With r2SCAN, we obtain for tetragonal (NH<sub>4</sub>)<sub>4</sub>NbW<sub>3</sub>O<sub>12</sub>(001) (space group I-4m2) a surface energy of 0.83 J/m2.

With r2SCAN, we obtain for trigonal Y<sub>2</sub>ZrN<sub>3</sub> (space group P-3m1) a width of the clear window above the lowest plasmon of 0.62 eV, a width of the hyperbolic range of photon energy of 0.00 eV, a chroma C* of 41, a lightness L* of 37, a redness a* of 36 and a yellowness b* of -20.

Calculations on monoclinic K<sub>3</sub>Li<sub>2</sub>Cu<sub>3</sub>Ti<sub>4</sub>O<sub>12</sub> (space group C2/m) with r2SCAN+U yield a bulk modulus of 106 GPa.

Calculations on Cu4Al4Si7P12Se4 (space group P-4) with HSE06 yield a volume of 19.4 Å³/atom.

With r2SCAN, we obtain for monoclinic K<sub>2</sub>Si<sub>4</sub>O<sub>9</sub> (potassium tetrasilicate) (space group C2/m) a volume of 15.6 Å³/atom. In the lab, K2Si4O9 (P63/m) shows a volume of 12.00 Å³/atom (diffraction).

Calculations on Ba2LaLuGa2O8 (space group P21) with r2SCAN yield an energy of formation of -2.96 eV/atom.

Calculations on rhombohedral NaVO<sub>2</sub> (space group R-3m) (temperature: 300) with Boltzmann equation in PET-OMat, on a structure that the potential relaxed and DFT didn't yield a share of the lattice thermal conductivity that is tunnelling between modes at 300 K by the Boltzmann equation in a learned potential of 3.18 %, a share of the heat-carrying phonons' scattering that is by four-phonon collisions at 300 K by the Boltzmann equation in a learned potential of 10.1 %, a free path beyond which half of the heat is carried at 300 K by the Boltzmann equation in a learned potential of 9.4 nm, a lattice thermal conductivity along a at 300 K by the Boltzmann equation in a learned potential of 11.79 W/(m K), a lattice thermal conductivity along b at 300 K by the Boltzmann equation in a learned potential of 11.79 W/(m K) and a lattice thermal conductivity along c at 300 K by the Boltzmann equation in a learned potential of 5.89 W/(m K).

Calculations on rhombohedral NaBiTeSe (space group R3m) with r2SCAN+rVV10 yield a volume of 29.2 Å³/atom.